| crystal | space group | case | experiment | method | remark | result |
|---|---|---|---|---|---|---|
| cubic Y₃GaN | Pm3̄m, cubic | (210) surface | - | r2SCAN+rVV10 | - | surface energy 1.63 J/m2 |
| tetragonal LaSnTe | P4/nmm, tetragonal | - | - | r2SCAN | - | formation energy -1.25 eV/atom |
| tetragonal Ni₅AsSe₂ | I4/mmm, tetragonal | - | - | r2SCAN | the magnetic order is undecided | magnetic moment 0.07 μB/atom |
| monoclinic Sr₂As₂O₇ | C2/m, monoclinic | - | - | G0W0 from r2SCAN | - | calculated band gap by G0W0 6.89 eV |
| LaNiIn | P-62m | - | - | r2SCAN+rVV10 | - | surface energy of the lowest termination of the easiest face 1.02 J/m²; work function of the lowest termination of the easiest face 3.22 eV |
| In2TeSe | P-3m1 | - | - | HSE06 | - | calculated least direct gap 0.92 eV |
| cubic Au₂TiAl | Fm3̄m, cubic | (331) surface | - | r2SCAN | - | surface energy 1.30 J/m2 |
| orthorhombic BiVO₄ | Pbcn, orthorhombic | (010) surface | - | r2SCAN | - | ionization potential 7.70 eV |
| Nb2P4O15 | P21 | - | - | r2SCAN | - | shear modulus 35 GPa; Young's modulus 80 GPa |
| orthorhombic La₂Cu₂Ag | Cmmm, orthorhombic | (010) surface | - | LDA | - | work function 3.83 eV |
| rhombohedral CaBi₂Se₄ | R3̄m, rhombohedral | - | - | HSE06 | - | magnetic moment 0.00 μB/atom |
| orthorhombic Ba₄Cu | Cmce, orthorhombic | - | - | optB86b-vdW | - | density 4.04 g/cm³; energy above competing phases 48 meV/atom; states at Fermi level 1.31 per eV per atom |
| Sc2Se2S | C2/m | - | - | r2SCAN | - | shear modulus 38 GPa; Young's modulus 94 GPa |
| Li4TaO5 | I4/m | - | - | r2SCAN | with most of the surface rearranged | share of the equilibrium shape on {001} 0.0 % |
| orthorhombic Zr₂AuZn | Pmmn, orthorhombic | - | - | r2SCAN | - | density 9.58 g/cm³; cohesive energy 4.47 eV/atom; states at Fermi level 0.572 per eV per atom |
| Pt6Si5 | P21/m | (21-3) surface | - | RPBE | - | surface energy 1.22 J/m2 |
| orthorhombic HfNb₂C₂ | Immm, orthorhombic | - | - | r2SCAN+rVV10 | - | magnetic moment 0.00 μB/atom |
| Ba2SeS | R-3m | - | - | HSE06 | - | calculated band gap 2.90 eV |
| rhombohedral Zn₁₆MnHf₁₅O₄₈ | R3, rhombohedral | - | - | r2SCAN | - | density 8.16 g/cm³; energy above competing phases 75 meV/atom; cohesive energy 6.03 eV/atom |
| hexagonal CdZr₃N₂ | P6₃/mmc, hexagonal | - | - | r2SCAN | - | volume 15.8 Å³/atom |
| trigonal InGeS₃ | P3̄1m, trigonal | - | - | HSE06+D3 | - | formation energy -0.54 eV/atom |
| cubic MgHf₃N₄ | Pm3̄m, cubic | - | - | r2SCAN | - | volume 11.3 Å³/atom |
| Hg2CdZnS4 | I-42m | - | - | r2SCAN+rVV10 | - | shear modulus 18 GPa; Young's modulus 48 GPa |
| cubic KUO₃ | Pm3̄m, cubic | - | ordered moment = 0.2 μB (for U, low-temperature neutron powder diffraction) | r2SCAN | the magnetic order is undecided | largest atomic moment 0.92 μB; magnetisation 0.00 T; lead of parallel spins over the best other order -15 meV per magnetic atom |
| rhombohedral Sr₇Zr₈Sn(BO₃)₁₆ | R3̄, rhombohedral | - | - | r2SCAN0 | - | calculated band gap 6.25 eV |
| tetragonal SrLaFeO₄ | I4mm, tetragonal | - | - | r2SCAN+U | - | formation energy -2.92 eV/atom |
| orthorhombic La₃Pt₄In₄ | Immm, orthorhombic | - | - | r2SCAN | - | bulk modulus 99 GPa |
| tetragonal NiPt₄Zn₃ | I4/mmm, tetragonal | - | - | r2SCAN | - | calculated band gap 0.00 eV |
| rhombohedral ZrSn(BO₃)₂ | R3̄, rhombohedral | - | - | r2SCAN+rVV10 | - | formation energy -2.66 eV/atom |
| Sc6Mg2O | Fm-3m | - | - | r2SCAN+rVV10 | - | density 2.97 g/cm³; energy above competing phases 54 meV/atom; cohesive energy 4.23 eV/atom; states at Fermi level 0.81 per eV per atom |
| tetragonal Sc₅In₆ | P4/mmm, tetragonal | - | - | PBEsol | - | density 6.22 g/cm³; energy above competing phases 42 meV/atom; states at Fermi level 0.67 per eV per atom |
| orthorhombic LaSn₂ | Cmmm, orthorhombic | - | - | r2SCAN+rVV10 | - | density 7.15 g/cm³; energy above competing phases 15 meV/atom; cohesive energy 4.43 eV/atom; states at Fermi level 0.46 per eV per atom |